{"formula": "O₄Sn₃Zn", "sg": "#2", "xc": "PBE+D3(BJ)", "lattice constant a [Å]": 5.934, "lattice constant b [Å]": 5.988, "lattice constant c [Å]": 8.036}
{"formula": "Cu₂O₃Sr", "sg": "#65", "measured": "a = 3.93 Å (290 K, powder X-ray diffraction, on the paper's own axes)", "xc": "DFT (PBE)", "lattice constant a [Å]": 3.982, "lattice constant b [Å]": 11.60, "density [g/cm³]": 5.275, "mean distance to the nearest neighbour [Å]": 2.038, "shortest distance between two atoms [Å]": 1.912}
{"formula": "ordered PbSn₂S₁.₅Se₁.₅", "sg": "#6", "xc": "DFT (PBEsol)", "lattice constant a [Å]": 7.214, "lattice constant b [Å]": 4.168, "lattice constant c [Å]": 10.21}
{"formula": "PbSnO₃ (lead metastannate)", "sg": "#63", "xc": "r2SCAN+D3(BJ)", "lattice constant a [Å]": 3.197, "lattice constant b [Å]": 11.04, "lattice constant c [Å]": 7.875}
{"formula": "A15 Nb3Ge", "sg": "Pm-3n", "case": "W substituting for Nb, 1 in 24", "xc": "r2SCAN meta-GGA", "lattice constant a [Å]": 5.137, "mean distance from the doped site to its 14 nearest neighbours [Å]": 2.961, "change in volume per atom [%]": -0.558}
{"formula": "NbSi₆Ta₂", "sg": "#21", "xc": "DFT (PBE)", "lattice constant a [Å]": 4.807, "lattice constant b [Å]": 8.329, "lattice constant c [Å]": 6.600}
{"formula": "C₆Si₅Sn", "sg": "#156", "case": "Ga_{Si} (site 2 of 5), 1 out of 20", "xc": "DFT (PBEsol)", "lattice constant a [Å]": 3.158, "lattice constant c [Å]": 15.65, "mean distance from the doped site to its 4 nearest neighbours [Å]": 2.002, "change in volume per atom [%]": 0.389}
{"formula": "CaIn2", "sg": "P63/mmc", "case": "Ga substituting for In, under -2.4% of biaxial strain in the (0001) plane, 25% Ga", "xc": "DFT (PBEsol)", "lattice constant a [Å]": 4.742, "lattice constant c [Å]": 7.545, "mean distance from the doped site to its 7 nearest neighbours [Å]": 2.954, "change in volume per atom [%]": -2.316}
{"formula": "ordered Ge₀.₃₇₅Si₀.₆₂₅", "sg": "#160", "case": "P_{Si} (site 1 of 5), 1 out of 20", "xc": "DFT (PBEsol)", "lattice constant a [Å]": 3.912, "lattice constant c [Å]": 37.96, "mean distance from the doped site to its 4 nearest neighbours [Å]": 2.362, "change in volume per atom [%]": -0.691}
{"formula": "Al₃As₂In₃Sb₄", "sg": "#8", "xc": "DFT (PBE)", "lattice constant a [Å]": 19.28, "lattice constant b [Å]": 4.440, "lattice constant c [Å]": 8.909, "density [g/cm³]": 4.763, "mean distance to the nearest neighbour [Å]": 2.662, "β of the conventional cell [°]": 103.8}
{"formula": "Li₂O₆TeZr", "sg": "#146", "case": "Pb_{Li} (site 2 of 2), doped with 25% lead", "xc": "DFT (PBE)", "lattice constant a [Å]": 5.490, "lattice constant c [Å]": 14.09, "mean distance from the doped site to its 3 nearest neighbours [Å]": 2.460, "change in volume per atom [%]": 10.94}
{"formula": "BrFN₂Ti₂", "case": "isolated sheet", "xc": "DFT (PBEsol)", "lattice constant a [Å]": 3.164, "lattice constant b [Å]": 3.922, "height between the outermost atoms [Å]": 4.861}
{"formula": "ordered ZnS₀.₆Te₀.₄", "sg": "#5", "xc": "DFT (PBEsol)", "lattice constant a [Å]": 12.58, "lattice constant b [Å]": 5.636, "lattice constant c [Å]": 8.900, "density [g/cm³]": 5.041, "mean distance to the nearest neighbour [Å]": 2.386, "mean distance from Te to its 4 nearest neighbours [Å]": 2.600}
{"formula": "ScNi2Si2", "sg": "I4/mmm", "case": "Co substituting for Ni, 10% Co", "xc": "DFT (PBE)", "lattice constant a [Å]": 3.814, "lattice constant c [Å]": 9.609, "mean distance from the doped site to its 4 nearest neighbours [Å]": 2.259, "change in volume per atom [%]": -0.241}
{"formula": "ullmannite (nickel antimonide sulfide)", "case": "Al_{Ni}, 1 out of 8", "xc": "DFT (PBE)", "lattice constant a [Å]": 6.013, "mean distance from the doped site to its 6 nearest neighbours [Å]": 2.605, "change in volume per atom [%]": 2.865}
{"formula": "Pt₂S₂Se₄Ti", "sg": "#156", "case": "As_{Se} (site 4 of 4), doped with 6.25% arsenic", "xc": "PBE+D3(BJ)", "lattice constant a [Å]": 3.628, "lattice constant c [Å]": 15.38, "mean distance from the doped site to its 3 nearest neighbours [Å]": 2.500, "change in volume per atom [%]": -0.758}
{"formula": "BSc₃Sn", "sg": "#221", "measured": "a = 4.571 Å (antiperovskite)", "xc": "DFT (PBEsol)", "lattice constant a [Å]": 4.605, "density [g/cm³]": 4.497, "mean distance to the nearest neighbour [Å]": 2.493, "mean distance from Sn to its 12 nearest neighbours [Å]": 3.256}
{"formula": "NbPdS₆Ta", "sg": "#8", "xc": "r2SCAN+D3(BJ)", "lattice constant a [Å]": 11.81, "lattice constant b [Å]": 3.274, "lattice constant c [Å]": 9.944, "density [g/cm³]": 5.480, "mean distance to the nearest neighbour [Å]": 2.398, "β of the conventional cell [°]": 115.5}
{"formula": "3C-carborundum", "sg": "#216", "measured": "a = 4.36 Å (3C, 298 K), density = 3.21 g/cm³ (3C)", "xc": "DFT (PBEsol)", "lattice constant a [Å]": 4.359, "density [g/cm³]": 3.215, "mean distance to the nearest neighbour [Å]": 1.888, "mean distance from C to its 4 nearest neighbours [Å]": 1.888}
{"formula": "ordered In₀.₅Al₀.₅Sb", "sg": "#115", "case": "Cd_{In}, biaxial ε_∥ = -2.25% on (001), 12.5% Cd", "xc": "DFT (PBEsol)", "lattice constant a [Å]": 4.372, "lattice constant c [Å]": 6.515, "mean distance from the doped site to its 4 nearest neighbours [Å]": 2.756, "change in volume per atom [%]": 0.324}
{"formula": "Ga2AlN3", "sg": "Cm", "xc": "DFT (PBEsol)", "lattice constant a [Å]": 16.40, "lattice constant b [Å]": 3.158, "lattice constant c [Å]": 5.126}
{"formula": "Pb2SnTiO6", "sg": "R3m", "case": "Bi substituting for Pb (site 2 of 2), 1 in 6", "xc": "r2SCAN meta-GGA", "lattice constant a [Å]": 5.725, "lattice constant c [Å]": 14.09, "mean distance from the doped site to its 3 nearest neighbours [Å]": 2.212, "change in volume per atom [%]": 1.824}
{"formula": "BCa₃N₃", "sg": "#123", "measured": "a = 3.549, c = 8.214 Å (diffraction)", "xc": "DFT (PBE)", "lattice constant a [Å]": 3.571, "lattice constant c [Å]": 8.169, "density [g/cm³]": 2.759, "mean distance to the nearest neighbour [Å]": 1.910, "shortest distance between two atoms [Å]": 1.354}
{"formula": "FHfN", "sg": "#216", "xc": "DFT (PBEsol)", "lattice constant a [Å]": 5.126, "density [g/cm³]": 10.43, "mean distance to the nearest neighbour [Å]": 2.220, "shortest distance between two atoms [Å]": 2.220}